DFT results

| Formula | Space group | Case | Theory | Remark | Result | observed |
|---|---|---|---|---|---|---|
| zinc-blende HgTe | - | biaxial ε_∥ = -1.2%, (001) plane | r2SCAN meta-GGA | - | total energy per atom referenced to zero strain 1.168 meV atom⁻¹; mean in-plane stress σ_∥ (positive = tensile) -0.450 GPa | - |
| tetragonal ScB₄N₅ | I4̄m2 | - | MS-PBEl | - | volume per atom 7 A^3/atom | - |
| orthorhombic GaAl₂PBi₂ | Imm2 | at the lattice parameters of GaAl₂PSb₂ | DFT (PBEsol) | - | calculated energy band gap 0.0 eV | - |
| cubic Ta₂WTi intermetallic | Fm3̄m | - | LDA (VWN) | - | mean density of states in a window of roughly ±0.2 eV centred on E_F 1.485 states/eV per atom; mean carrier speed at the Fermi energy 4.564 10⁵ m/s | - |
| orthorhombic lead oxide (Pb₃O₄) | Pbam | (100)-plane biaxial strain: +1.5%, cell clamped out of plane | DFT (PBEsol) | - | total (electronic + ionic) dielectric constant 26 | unstrained Pb3O4 (P42/mbc): static permittivity = 17.8 |
| rhombohedral calcium nickel oxide (CaNi₄O₈) | R3̄m | biaxial ε_∥ = +1.5%, (0001) plane | DFT (PBEsol) | without LO-TO splitting | highest phonon wavenumber at q = 0 (without LO–TO splitting) 597 cm-1 | - |
| orthorhombic Ti₄Co₃Cu intermetallic | Pmmm | under +4.5% shear between [100] and [010] | EAM (force field) | - | total energy per atom referenced to zero strain 7.819 meV atom⁻¹; shearing stress 3.908 GPa | - |
| tetragonal ZrSi₄C₅ | I4̄ | - | DFT (PBEsol) | - | E_f -0.1 eV/atom | - |
| scheelite LuVO₄ | - | - | optB86b-vdW | - | E_f -3.2 eV/atom | - |
| orthorhombic hafnium tantalum niobium carbide (HfTaNbC₂) | Imm2 | biaxial ε_∥ = -1%, (001) plane | optB88-vdW | - | mean density of states in a window of roughly ±0.2 eV centred on E_F 0.294 states/eV per atom | - |
| trigonal niobium titanium molybdenum sulfide (NbTiMoS₆) | P3m1 | - | r²SCAN+D3(BJ) | - | min. optical phonon freq. at Γ (imag. as negative) 25.76 cm-1 | - |
| 1T-TaS₂ | - | (0001)-plane biaxial strain: +2.4%, cell clamped out of plane | DFT-LDA | without LO-TO splitting | highest phonon wavenumber at q = 0 (without LO–TO splitting) 371 cm-1 | unstrained TaS2 (2H, P63/mmc): highest zone-centre phonon = 404 cm⁻¹ (single crystal, 300 K, Raman spectroscopy) |
| Tl2NaInF6 | I4/m | - | DFT (PBEsol) | - | m_h* (harmonic average over directions) 2.198 mₑ | - |
| tetragonal lithium silver chloride (LiAgCl₂) | I4̄2d | - | r²SCAN+D3(BJ) | - | calculated energy band gap 3.1 eV | - |
| tetragonal PdNi₂In intermetallic | P4/mmm | - | DFT (PBEsol) | - | mean density of states in a window of roughly ±0.2 eV centred on E_F 1.000 states/eV per atom; mean carrier speed at the Fermi energy 2.521 10⁵ m/s; spin polarization around the Fermi energy -44.67 %; shear modulus (VRH average) 65.27 GPa; Young's modulus (Voigt–Reuss–Hill average) 174.1 GPa; elastic stiffness coefficient c11 232.5 GPa | - |
| Ti2WMoS2Se6 | Pmm2 | +1% biaxial strain in the (010) plane | rVV10 | without LO-TO splitting | highest phonon wavenumber at q = 0 (without LO–TO splitting) 360 cm-1 | - |
| trigonal In₂GaTe₂Se | P3̄m1 | (112̄0)-plane biaxial strain: +3%, cell clamped out of plane | optPBE-vdW | doubtful | mean density of states in a window of roughly ±0.2 eV centred on E_F 0.486 states/eV per atom | - |
| monoclinic sodium yttrium bismuth selenide (Na₂YBiSe₄) | P2/m | - | HSE06 hybrid DFT | - | volume per atom 26 A^3/atom | - |
| TlKCl2 | R-3m | - | r2SCAN meta-GGA | without LO-TO splitting | highest phonon wavenumber at q = 0 (without LO–TO splitting) 153 cm-1 | - |
| rhombohedral Y₂GeC | R3̄m | - | PET-OMat-S (machine-learned potential) | - | E_f -0.5 eV/atom | - |
| cubic lithium silver oxide (Li₇AgO₄) | P4̄3m | - | MACE-MPA-0 (machine-learned potential) | - | E_f -1.6 eV/atom | - |
| tetragonal cesium strontium arsenide (CsSrAs) | P4/nmm | - | HSE06 hybrid DFT | - | calculated E_g (direct) 1.810 eV | - |
| Sm2Ag2ZnHgGa4 | C222 | - | PBEsol+SOC | - | mean density of states in a window of roughly ±0.2 eV centred on E_F 2.141 states/eV per atom; maximum site-projected spin moment 5.381 μB; maximum magnitude of the site-projected orbital moment 1.992 μB | - |
| Ni3AuIn8 | Pm-3m | - | DFT (PBEsol) | - | mean density of states in a window of roughly ±0.4 eV centred on E_F 0.431 states/eV per atom; highest Gamma-point phonon wavenumber of the calculated cell 190.4 cm-1 | - |
| NaBiSTe | R3m | - | HSE06 hybrid DFT | - | min. optical phonon freq. at Γ (imag. as negative) 63.58 cm-1 | - |
| tetragonal lead silver selenide (PbAg₂Se₂) | I4/mmm | - | PET-OMat-S (machine-learned potential) | without LO-TO splitting | highest phonon wavenumber at q = 0 (without LO–TO splitting) 154 cm-1 | - |
| antiperovskite Mn₃ZnN | - | - | r²SCAN+SOC | - | mean density of states in a window of roughly ±0.2 eV centred on E_F 0.349 states/eV per atom; maximum site-projected spin moment 3.500 μB; maximum magnitude of the site-projected orbital moment 0.006 μB | ordered moment = 0.617 μB (cubic, for Mn, 4.2 K, Mn I site) |
| tetragonal In₂SbSe | P4/mmm | - | DFT-LDA | - | volume per atom 25 A^3/atom | - |
| orthorhombic gallium aluminum phosphide (Ga₂AlP₃) | C222₁ | - | DFT-LDA | - | volume per atom 20 A^3/atom | - |
| HgCd3STe3 | P3m1 | - | DFT (PBEsol) | without LO-TO splitting | highest phonon wavenumber at q = 0 (without LO–TO splitting) 263 cm-1 | - |
| Hf2S3Se | C2/m | - | rVV10 | - | min. optical phonon freq. at Γ (imag. as negative) 42.46 cm-1 | - |
| trigonal calcium lithium zinc phosphide (Ca₃Li₂Zn₂P₄) | P3̄m1 | - | HSE06 hybrid DFT | - | Debye temperature (elastic) 481.5 K | - |